| Formula | Method | V/N [Å³/atom] | experiment |
|---|---|---|---|
| cubic antiperovskite rubidium auride oxide | r2SCAN meta-GGA | 33 | volume = 33.29 Å³/atom (diffraction) |